[r2SCAN] SnCdAs2(11-20) slab (space group R-3m), 4.0 Å thin film: calculated band gap = 1.5 eV; vs observed: bulk SnCdAs2 (chalcopyrite, I-42d): band gap = 0.26 eV
[PBE] LaLuY2O6 (space group P3m1): calculated band gap = 4.0 eV
[PBE] zinc-blende SiGe (space group F-43m): calculated band gap = 0.6 eV; vs observed: Si0.5Ge0.5 (alloy, amorphous): optical gap = 1.43 eV (film, hydrogenated a-Si,Ge:H, about 50 at.% Ge, magnetron sputtered, Tauc plot)
[HSE06@PBE] HfZrS4 (space group P21/c), (010) surface, 6.3 Å film: calculated band gap = 3.3 eV
[RPBE] ZnSr2B2O6 (space group C2/m): calculated band gap = 3.9 eV
[PBE] CoNiCu (space group C2/m): calculated band gap = 0.0 eV
[PBE] SnNa4S4(001) slab (space group P-42_1c), 6.9 Å thin film: calculated band gap = 2.2 eV; vs observed: bulk SnNa4S4 (tetragonal, second modification): band gap = 3.25 eV
[PBEsol+D3] SnBaF4 (space group P4/nmm), freestanding sheet, 1L nanosheet: calculated band gap = 4.2 eV
[PBEsol] CoNiAl2 (space group P4/mmm), (110) surface, 11.9 Å film: calculated band gap = 0.0 eV
[PBE+U] TiO2(B) (space group C2/m), (100) surface plane, 11.6 Å thin film: calculated band gap = 2.1 eV; vs observed: TiO2 (TiO2 (B), C2/m): band gap = 3.0 eV (n-type)
[revPBE+D3(BJ)] rock-salt GaN (space group Fm-3m), (001) surface, 8.5 Å film: calculated band gap = 0.3 eV; vs observed: bulk GaN (wurtzite, P63mc): band gap = 3.4 eV (optical)
[PBEsol] CoFe (space group Cmmm), (100) surface, 5.6 Å film: calculated band gap = 0.0 eV; vs observed: bulk CoFe (phase not stated): band gap = 0 eV (metallic, no gap)
[PBE0@PBE] zabuyelite (Li2CO3) (space group C2/c): calculated band gap = 8.0 eV; vs observed: optical gap = 7.5 eV (roughly, between 7.1 and 7.6 eV by the onset's assumed shape, at 295 K, by reflection electron energy loss spectroscopy)
[LDA] Ge2STe(11-20) slab (space group R3m), 6.0 Å thin film: calculated band gap = 0.6 eV
[PBE] Ga4SeS3, freestanding sheet: calculated band gap = 2.2 eV
[HSE06@PBE] AgBP2S6 (space group C2), freestanding sheet, 1L nanosheet: calculated band gap = 2.3 eV